DFT results

C12H4N2O2 (P-1, No. 2) by HSE06+D3 => calculated bandgap energy 1.17 eV
Ti3C2N (Immm, No. 71), under 9 GPa by revTPSS => calculated bandgap energy 0.00 eV
Pb4AtI7 (Cm, No. 8) by HSE12 => calculated bandgap energy 3.04 eV
Rh2RuHf3 (P4/mmm, No. 123) by MGGAC => calculated bandgap energy 0.00 eV
C5BCl2MnO5 (Fdd2), at 1 GPa by HSE06+D3 => calculated bandgap energy 5.05 eV
Tl3Ag5 (C2/m, No. 12) by HISS => calculated bandgap energy 0.00 eV
Ta2Ba3NaO9 (P-3m1, No. 164) by hybrid DFT (HSE06) => calculated bandgap energy 0.00 eV
ordered GeSe0.6Te0.4 (R-3m, No. 166) by DFT (r2SCAN) => calculated bandgap energy 0.29 eV
SnGa2Co2 (P-3m1, No. 164) by hybrid DFT (HSE06) => calculated bandgap energy 0.00 eV
pyrite-type PbO2, [111] axis strained uniaxially by +2% by SCAN => calculated bandgap energy 0.00 eV [observed: unstrained PbO2 (β, P42/mnm): optical gap 1.7 eV]
Sn2AuSrGe (I4mm, No. 107) by DFT (LDA) => calculated bandgap energy 0.00 eV
Nb2ZrHfN4 (P3m1, No. 156), cell parameters taken from HfZrRu2N4 by HSE06+D3(BJ) => calculated bandgap energy 0.00 eV
defect chalcopyrite Al2CdSe4 (I-4, No. 82), (001) biaxial strain, ε = +1.6% by r2SCAN+D3(BJ) => calculated bandgap energy 2.53 eV [observed: unstrained Al2CdSe4 (I-4): band gap 3.08 eV (13 K, optical energy gap)]
Ga4Zn5Cu (R-3m, No. 166) by HSE12s => calculated bandgap energy 0.00 eV
C8H8N18O8 (P-1, No. 2), (001) biaxial strain, ε = -1% by HSE06+D3 => calculated bandgap energy 2.96 eV
Al8N4AsP3 (Cm, No. 8), [010] axis strained uniaxially by +1.5% by DFT (PBEsol) => calculated bandgap energy 0.00 eV
Al4RhCoIr (Amm2, No. 38), (001) biaxial strain, ε = +1% by DFT (LDA) => calculated bandgap energy 0.00 eV
Zn2Rh4TiGe (I4mm, No. 107) by HISS => calculated bandgap energy 0.00 eV
C2I4O2Pt2 (C2/c, No. 15), (001) biaxial strain, ε = -2.25% by r2SCANh => calculated bandgap energy 2.41 eV
LiFeSn2O6 (R3), spins parallel by hybrid DFT (HSE06) => calculated bandgap energy 3.48 eV
C24H16 (P21, No. 4), under 2 GPa by HSE06+D3(BJ) => calculated bandgap energy 1.30 eV [observed: C24H16 (P21): optical gap 2.21 eV (film, UV-vis absorption onset)]
TaZr2Te6 (C2/m, No. 12) by r2SCAN+rVV10 => calculated bandgap energy 0.00 eV
GaCrBr2F (P4/mmm, No. 123), FM by DFT (PBEsol) => calculated bandgap energy 0.00 eV
ZnCo (Pmmn, No. 59) by HISS (remark: doubtful: it relaxed to a cell whose proportions differ from the given one's by over 8%) => calculated bandgap energy 0.00 eV